tetragonal ordered LiIn0.5Ga0.5O2 in I-4, pressurized to 12 GPa; DFT-HSE06; calculated band gap: 4.1 eV
orthorhombic Ti5Te in Cmmm, pressurized to 4 GPa; DFT-HSE06; electronic density of states near the Fermi level (within about 0.2 eV): 0.677 states/eV per atom
orthorhombic MoV5 in Cmmm; DFT-HSE06; calculated band gap: 0.0 eV
tetragonal MgIn2Se4 in I-42m; DFT-PBEsol (remark: doubtful); static relative permittivity: 10
monoclinic Rb2SrCd2O4 in C2/m; DFT-PBEsol; calculated band gap: 1.4 eV
Au2Cu3In in P-62m; PET-MAD-S 1.6 (machine-learned potential); frequency of the lowest Γ-point optical mode (negative values denote imaginary frequencies): 69.03 1/cm
Cu3AsSe4 in P-43m; DFT-HSE06; electronic density of states near the Fermi level (within about 0.4 eV): 0.201 states/eV per atom
Ba3In2As4 in C2/c; MACE-MPA-0+D3(BJ) (machine-learned potential); bulk elastic modulus: 42 GPa
monoclinic Mn2Fe2PdPt in P2/m, in the unit cell of Mn2Fe2PdNi; DFT-PBEsol (remark: doubtful; without LO-TO splitting); highest Γ-point phonon frequency: 359 1/cm
trigonal Ag2NaTa3O9 in P-3m1; DFT-r2SCAN (remark: doubtful); m_e*: 0.44 m_0
YTaO4 in I41/amd, on the lattice of YVO4; DFT-PBEsol; calculated min. direct gap: 4.711 eV [experiment: unstrained YTaO4 (C2/c): band gap = 5.0 eV (transmittance)]
tetragonal MgCdHgTe3 in P-4m2; DFT-PBEsol (remark: without LO-TO splitting); highest Γ-point phonon frequency: 272 1/cm
tetragonal ordered SrSe0.5Te0.5 in P4/mmm; DFT-PBEsol; calculated band gap: 1.7 eV
Si2ClF5 in I4mm; DFT-HSE06; frequency of the lowest Γ-point optical mode (negative values denote imaginary frequencies): -68.69 1/cm
hexagonal ordered Si0.5Ge0.5 in P63mc, (10-10)-plane biaxial strain: -0.5%; DFT-HSE06; frequency of the lowest Γ-point optical mode (negative values denote imaginary frequencies): 67.32 1/cm
monoclinic In3Al3P5Bi in Cm; DFT-PBEsol; mean atomic volume: 24 A^3/atom